We ran vdW-DF2 on RbCuS (P63/mmc) and found that its volume per atom is 26 A^3/atom. When TiSi4TaC6 (P3m1) ((10-10) in-plane biaxial strain of +2.4%) is calculated with DFT (PBEsol), the volume per atom is 12 A^3/atom. We ran r2SCAN meta-GGA on Ba2SrNb2O8 (R-3m) (on the lattice of Ba2SrV2O8) (remark: without LO-TO splitting) and found that its highest phonon wavenumber at q = 0 (without LO–TO splitting) is 911 1/cm. When magnesium lead tin sulfide (MgPb3SnS5) (R3m) (uniaxially strained by -3.6% along [0001], zero transverse strain) is calculated with DFT (PBEsol) (remark: without LO-TO splitting), the highest phonon wavenumber at q = 0 (without LO–TO splitting) is 279 1/cm. We ran rSCAN on iridium zinc germanide (Ir2ZnGe) (Fm-3m) (at the lattice parameters of Ni2ZnGe) and found that its density of states N(E) averaged over approximately EF ± 0.2 eV is 0.344 states/eV per atom and its average Fermi velocity is 4.391 10⁵ m/s. We ran MACE-MPA-0 (machine-learned potential) on SrHfPd2 intermetallic (P4/mmm) and found that its heat of formation is -0.6 eV per atom. We ran r2SCAN meta-GGA on ordered CuIn0.5Ga0.5S2 (I-4) ([001]–[110] shear strain: +1.8%) and found that its elastic strain energy is 0.913 meV/atom and its σ_shear is 0.820 GPa. We ran DD-PBE0 on ReO3-type tungsten trioxide (+3.6% biaxial (111) strain at constant perpendicular cell length) and found that its calculated minimum direct energy gap is 2.244 eV. When unstrained WO3 (P21/c) is measured, the smallest direct gap is 3.5 eV (direct optical gap, photoelectrochemical). When WPt2Cu (P4/mmm) is calculated with EAM (force field), the isotropic shear modulus μ (Hill approximation) is 47.90 GPa, the E_VRH is 132.4 GPa, the C11 is 291.2 GPa, the C12 is 104.3 GPa, the C13 is 170.7 GPa and the C33 is 216.4 GPa. When lanthanum scandium sulfide (LaScS2) (R3m) is calculated with AM05, the heat of formation is -1.9 eV per atom. When NbPt2 intermetallic (P6/mmm) (at a pressure of 12 GPa) is calculated with r2SCAN meta-GGA, the softest optical mode frequency at q = 0 (negative if unstable) is 37.46 1/cm. When zirconium rhenium sulfide (ZrReS4) (Cm) is calculated with r2SCAN+D3(BJ), the theoretical density is 5.757 g/cm^3, the avg. NN distance rNN is 2.419 Å, the unit-cell parameter a is 12.36 Å, the lattice constant b is 3.300 Å, the c lattice constant is 5.818 Å and the interaxial angle β in the conventional cell is 99.52 degrees. We ran HSE06 hybrid DFT on NbPtAg4 intermetallic (F-43m) and found that its softest optical mode frequency at q = 0 (negative if unstable) is -53.74 1/cm. When Sc6InBi2S3 (C2/m) (on the lattice of Sc6InGa2S3) is calculated with HSE06 hybrid DFT, the calculated band-gap energy is 0.0 eV. When Ag2HgGeSe2Te2 (Fmm2) is calculated with DFT-LDA, the volume per atom is 28 A^3/atom. When B2Al2P3Sb (R3m) is calculated with HSE06 hybrid DFT (remark: doubtful: the cell is unstable against strain in DFT), the C11 is 170.6 GPa, the C12 is 44.64 GPa, the C13 is 4.99 GPa, the C33 is 46.48 GPa and the C44 is -37.54 GPa. We ran PET-OMAD-S (machine-learned potential) on tantalum copper germanide (TaCuGe2) (P4/mmm) and found that its volume per atom is 15 A^3/atom. When potassium silanide (P21/m) is calculated with DFT (PBEsol), the volume per atom is 15 A^3/atom. Measurements on KSiH3 (Pnma) find a volume of 16.26 Å³/atom (diffraction). When zirconium palladium telluride (ZrPdTe4) (P-3m1) is calculated with DFT (PBEsol) (remark: doubtful), the ħω_p (directional average) is 2.953 eV, the ħω_p,ab is 3.249 eV and the c-axis unscreened plasma energy is 2.247 eV. We ran EAM (force field) on WPt intermetallic (Pmma) (remark: without LO-TO splitting) and found that its highest phonon wavenumber at q = 0 (without LO–TO splitting) is 150 1/cm. When Y3InAg2 intermetallic (P-3m1) is calculated with DFT (PBEsol), the bulk modulus is 71 GPa. We ran r2SCAN meta-GGA on ordered CdS0.2Te0.8 (I-4m2) and found that its volume per atom is 33 A^3/atom. When ordered Hf0.8Zr0.2S1.8Te0.2 (P3m1) is calculated with rVV10, the softest optical mode frequency at q = 0 (negative if unstable) is 12.81 1/cm. We ran SCAN+rVV10 on FeB-type hafnium monosilicide and found that its heat of formation is -0.8 eV per atom. In experiments on it, the formation enthalpy is -142.26 kJ/mol, or -0.73719 eV/atom.